Task: estimate the DFT (PBEsol) result for SiGe₃ (P4̄m2).
Answer: theoretical Eg 0.21 eV

Q: What does GW (G0W0 from PBE) give for Sr2BN2I (R-3m)?
A: The theoretical Eg is 3.83 eV.

Measurements on Mo (Im-3m) find a volume of 15.57 Å³/atom (diffraction).
Q: What does WC give for Mo (Im-3m)?
A: The volume per atom is 15.4 A^3/atom.

Q: What does DFT (PBE) give for Cu3NiAl4 (R3)?
A: The volume per atom is 13.4 A^3/atom.

As measured, InP (F-43m) has a volume of 25.27 Å³/atom (diffraction).
Task: estimate the DFT (PBEsol) result for wurtzite indium phosphide.
Answer: volume per atom 25.4 A^3/atom

Task: estimate the DFT (PBE) result for SnGe2Se3 (Cm) (+1.6% biaxial strain in the (001) plane, other dimensions held).
Answer: strain energy per atom 3.236 meV atom⁻¹ and average in-plane stress (tensile positive) 1.307 GPa

Task: estimate the DFT (PBE) result for MgSnCdO₃ (Pmm2).
Answer: direction-averaged hole mass mh (harmonic mean) 1.363 m_0

Q: What does DFT (PBEsol) give for ZnMgO₂ (P4/mmm) (uniaxial strain ε = -2.4% along [110])?
A: The strain energy per atom is 4.015 meV atom⁻¹ and the uniaxial stress (tension positive) is -5.382 GPa.